Calculated properties

Calculations on MnRuNiAl (space group F-43m) (under uniaxial strain of +2.25% in the [001] direction) with PBEsol (remark: without LO-TO splitting) yield a highest-frequency Γ mode without LO–TO splitting of 328 cm-1. With r2SCAN, we obtain for SrPdH<sub>4</sub> (space group Immm) (strained +4.5% in shear between [001] and [100]) (remark: without LO-TO splitting) a highest-frequency Γ mode without LO–TO splitting of 1963 cm-1. Calculations on TiGa<sub>2</sub>Al (space group I4/mmm) with PET-OMat-S (machine-learned potential) (remark: without LO-TO splitting) yield a highest-frequency Γ mode without LO–TO splitting of 334 cm-1. Calculations on gadolinium orthovanadate (space group P4/nbm) (under uniaxial strain of -3% in the [110] direction) with MACE-MPA-0+D3(BJ) (machine-learned potential) (remark: without LO-TO splitting) yield a highest-frequency Γ mode without LO–TO splitting of 789 cm-1. In experiments on unstrained GdVO4 (I41/a), the highest zone-centre phonon is 830 cm⁻¹ (Raman). With HSE06, we obtain for B<sub>4</sub>P<sub>2</sub>AsSb (space group P-4m2) (remark: without LO-TO splitting) a highest-frequency Γ mode without LO–TO splitting of 772 cm-1. Calculations on CsK<sub>2</sub>Au<sub>3</sub>Bi<sub>2</sub> (space group R-3m) (cell parameters taken from CsRb<sub>2</sub>Au<sub>3</sub>Bi<sub>2</sub>) with r2SCAN (remark: without LO-TO splitting) yield a highest-frequency Γ mode without LO–TO splitting of 153 cm-1. Calculations on In<sub>4</sub>NAs<sub>2</sub>Bi (space group R3m) with PBEsol (remark: without LO-TO splitting) yield a highest-frequency Γ mode without LO–TO splitting of 499 cm-1. Calculations on hcp Ir (space group P63/mmc) (+2.4% biaxial strain in the (11-20) plane) with MEAM (force field) (remark: without LO-TO splitting) yield a highest-frequency Γ mode without LO–TO splitting of 246 cm-1. With PBEsol, we obtain for LiI (space group P63mc) (remark: without LO-TO splitting) a highest-frequency Γ mode without LO–TO splitting of 308 cm-1. As measured, LiI (Fm-3m) has a highest zone-centre phonon of 144 cm⁻¹ (film, far-infrared transmission). With r2SCAN, we obtain for Sr2AlNbO6 (space group Fm-3m) (+1.6% uniaxial strain along [110], other dimensions held) (remark: without LO-TO splitting) a highest-frequency Γ mode without LO–TO splitting of 831 cm-1. With PBEsol+D3(BJ), we obtain for NOClF4 (space group I4cm) (remark: without LO-TO splitting) a highest-frequency Γ mode without LO–TO splitting of 2104 cm-1. Calculations on NaScPb<sub>2</sub>O<sub>6</sub> (space group R3) with PBEsol (remark: without LO-TO splitting) yield a highest-frequency Γ mode without LO–TO splitting of 565 cm-1. With MACE-MPA-0 (machine-learned potential), we obtain for BaIn<sub>2</sub> (space group Imma) (under biaxial strain of +1.5% in the (001) plane, other dimensions fixed) (remark: without LO-TO splitting) a highest-frequency Γ mode without LO–TO splitting of 122 cm-1. With GFN1-xTB (tight binding), we obtain for Al<sub>6</sub>PAs<sub>4</sub>Sb (space group Pmm2) (remark: without LO-TO splitting) a highest-frequency Γ mode without LO–TO splitting of 409 cm-1. Calculations on SrAuCuSi<sub>2</sub> (space group I-4m2) (ε = +1.6% along [001], all other strain components zero) with r2SCAN (remark: without LO-TO splitting) yield a highest-frequency Γ mode without LO–TO splitting of 337 cm-1. With r2SCAN, we obtain for Nb<sub>2</sub>W<sub>5</sub> (space group R-3m) (remark: without LO-TO splitting) a highest-frequency Γ mode without LO–TO splitting of 245 cm-1. With PBEsol, we obtain for Zn<sub>5</sub>SSe<sub>4</sub> (space group I-4) (remark: without LO-TO splitting) a highest-frequency Γ mode without LO–TO splitting of 300 cm-1. With PET-OMat-S (machine-learned potential), we obtain for InGa<sub>3</sub>P<sub>2</sub>Sb<sub>2</sub> (space group Pm) (remark: without LO-TO splitting) a highest-frequency Γ mode without LO–TO splitting of 313 cm-1. With r2SCAN, we obtain for NbPd<sub>2</sub>Cu (space group P4/mmm) (remark: without LO-TO splitting) a highest-frequency Γ mode without LO–TO splitting of 202 cm-1. Calculations on PbZn<sub>3</sub>Se<sub>3</sub>Te (space group P3m1) with PBEsol (remark: without LO-TO splitting) yield a highest-frequency Γ mode without LO–TO splitting of 212 cm-1. Calculations on chalcopyrite CuTlTe<sub>2</sub> (under biaxial strain of -1.5% in the (001) plane, other dimensions fixed) with r2SCAN (remark: without LO-TO splitting) yield a highest-frequency Γ mode without LO–TO splitting of 182 cm-1. With SG4, we obtain for BaPtInSn<sub>2</sub> (space group Imm2) (remark: without LO-TO splitting) a highest-frequency Γ mode without LO–TO splitting of 183 cm-1. Calculations on MnCo2Ga3 (space group P4/mmm) (-3.6% biaxial strain in the (110) plane, other dimensions held) with PET-OMat-S (machine-learned potential) (remark: without LO-TO splitting) yield a highest-frequency Γ mode without LO–TO splitting of 292 cm-1. Calculations on TaPd<sub>6</sub>Al (space group P4/mmm) with EAM (force field) (remark: without LO-TO splitting) yield a highest-frequency Γ mode without LO–TO splitting of 264 cm-1. With PBEsol, we obtain for CdMnCr<sub>4</sub>Se<sub>8</sub> (space group F-43m) (remark: without LO-TO splitting) a highest-frequency Γ mode without LO–TO splitting of 294 cm-1. Calculations on calcium metatantalate (space group C2/m) with PBEsol (remark: without LO-TO splitting) yield a highest-frequency Γ mode without LO–TO splitting of 846 cm-1. With MACE-MPA-0 (machine-learned potential), we obtain for K<sub>6</sub>Hg<sub>3</sub>O (space group C2/m) (remark: without LO-TO splitting) a highest-frequency Γ mode without LO–TO splitting of 249 cm-1. Calculations on ferroelectric lithium metaniobate with WC (remark: without LO-TO splitting) yield a highest-frequency Γ mode without LO–TO splitting of 874 cm-1. Experimentally, LiNbO3 (R-3) has a highest zone-centre phonon of 738 cm⁻¹ (powder, Raman scattering). Calculations on hafnium(IV) silicate (space group P2<sub>1</sub>/m) with PBEsol (remark: without LO-TO splitting) yield a highest-frequency Γ mode without LO–TO splitting of 1011 cm-1. In experiments on HfSiO4 (I41/amd), the highest zone-centre phonon is 1018 cm⁻¹ (Raman spectroscopy). With r2SCAN, we obtain for Ta<sub>8</sub>AlGaGe<sub>2</sub> (space group P422) (remark: without LO-TO splitting) a highest-frequency Γ mode without LO–TO splitting of 423 cm-1. With PET-OMat-S (machine-learned potential), we obtain for Mo2Si3C5 (space group R3m) (-1% biaxial strain in the (0001) plane) (remark: without LO-TO splitting) a highest-frequency Γ mode without LO–TO splitting of 832 cm-1. With r2SCAN, we obtain for YScIn<sub>2</sub>N<sub>4</sub> (space group I4/mmm) (4 GPa) (remark: without LO-TO splitting) a highest-frequency Γ mode without LO–TO splitting of 514 cm-1.